With PBEsol, we obtain for TaNb2CN2 (Immm) (+0.5% uniaxial strain along [010]) an average volume per atom of 10.7 Å³/atom.
With PBEsol, we obtain for tetragonal Mg2AgSn2 (#141) (+2.25% biaxial strain in the (100) plane) an average volume per atom of 23.6 Å³/atom.
With LDA, we obtain for L21 Co2MnSb an average volume per atom of 12.5 Å³/atom.
Calculations on hcp Au (#194) (+1% biaxial strain in the (11-20) plane) with EAM (force field) yield an average volume per atom of 16.9 Å³/atom. Experiment gives unstrained Au (P63/mmc) a volume of 17.77 Å³/atom (diffraction).
With PBE, we obtain for 6H-ZnS an average volume per atom of 20.1 Å³/atom. Measurements on ZnS (16-layer polytype, P63mc) find a volume of 19.78 Å³/atom (diffraction).
With LDA, we obtain for alpha-Zr (P63/mmc) an average volume per atom of 21.8 Å³/atom. In experiments on it, the volume is 23.28 Å³/atom (diffraction).
Calculations on orthorhombic BaAg2ZrTe4 (#35) (+2% uniaxial strain along [100]) with PBE yield an average volume per atom of 35.7 Å³/atom.
With PET-OMat-S (machine-learned potential), we obtain for InAlSb2 (Cm) an average volume per atom of 26.1 Å³/atom.
Calculations on monoclinic K4AgAuSbAs (#8) (+1.5% biaxial strain in the (001) plane) with PBEsol yield an average volume per atom of 31.5 Å³/atom.
With PBEsol, we obtain for monoclinic Zr3CN2 (#12) an average volume per atom of 12.1 Å³/atom.
Calculations on monoclinic SrNb2C2 (#10) with r2SCAN yield an average volume per atom of 17.6 Å³/atom.
With r2SCAN, we obtain for tetragonal ordered Ge0.5Sn0.5O (#99) an average volume per atom of 15.9 Å³/atom.
Calculations on monoclinic Li2EuSi6O14 (#5) with PBE+U yield an average volume per atom of 11.6 Å³/atom.
Calculations on trigonal Hf2N2O (#164) with SevenNet-0 (machine-learned potential) yield an average volume per atom of 12.0 Å³/atom.
With rev-vdW-DF2, we obtain for MoVP2Br2 (P-6m2) an average volume per atom of 18.5 Å³/atom.
Calculations on tetragonal MgGaAlSe4 (#82) with AM05 yield an average volume per atom of 25.6 Å³/atom.